Calculated properties

compound  symmetry  case  experiment  method  result
SrTbAl4  Imm2, no. 44  -  -  r2SCAN meta-GGA  ρ_calc 4.27 g/cc; formation energy with respect to competing phases 92 meV per atom; DOS(EF) 0.41 per eV per atom
LaNi3  R-3m  -  volume 15.56 Å³/atom (diffraction)  r2SCAN meta-GGA  atomic volume 15.0 Å3/atom
HfGeS4  C2/m, no. 12  -  -  r²SCAN+rVV10  magnetic moment 0.00 μ_B/atom
NiFe2As2Te4  P21/c, no. 14  (100) surface, spin-unpolarized  -  r²SCAN+rVV10  specific surface energy 0.63 J m-2
PbSbO3Cl  R-3, no. 148  -  -  HSE06+D3  magnetic moment 0.00 μ_B/atom
Zr2Fe  I4/mcm  -  -  GGA-PBE  ρ_calc 7.06 g/cc; formation energy with respect to competing phases 10 meV per atom; E_coh per atom 5.92 eV/atom; DOS(EF) 0.95 per eV per atom
BaCI  P21/c, no. 14  -  -  rev-vdW-DF2  magnetic moment 0.00 μ_B/atom
HgCdO2  R-3m, no. 166  -  -  r²SCAN+rVV10  ρ_calc 8.88 g/cc; formation energy with respect to competing phases 9 meV per atom; E_coh per atom 2.83 eV/atom
Heusler YPd2Sb  -  -  -  r2SCAN meta-GGA  magnetic moment 0.00 μ_B/atom
WSe2: monolayer WSe2 with 2 O and 1 H added, and 1 Se removed, structure db9fe0  -  -  -  r2SCAN meta-GGA  E − E_start -0.30 eV
TaS2  P63mc, no. 186  -  TaS2 (hexagonal): density 6.86 g/cm³ (298 K)  rev-vdW-DF2  ρ_calc 6.97 g/cc; formation energy with respect to competing phases 25 meV per atom; DOS(EF) 0.51 per eV per atom
K2CdP2O7  P-421m  -  -  r²SCAN+U, scaled to measurement  Mn²⁺ emission energy (r2SCAN+U) 2.13 eV
threefold vacancy beside La and Al in polar HfO2 at Δμ(O) = −2 eV  -  -  -  Ours   (r²SCAN, Freysoldt)  first-electron relaxation energy 0.964 eV; optical depth of the first trapped electron 2.04 eV; binding energy Eb 3.00 eV
CdCl2-type CdBr2  -  (01-18) surface  -  r²SCAN+rVV10  specific surface energy 0.24 J m-2
CaSnSe2  R-3m, no. 166  -  -  r²SCAN+rVV10  E_form -1.33 eV/atom
Σ7(21-30) zirconium bicrystal with two Cu impurity atoms at the interface  -  -  -  GGA-PBE  EGB -0.143 J m-2; energy of segregation -0.982 eV per solute; segregation energy of the most weakly bound solute -1.14 eV; GB excess volume 0.636 Å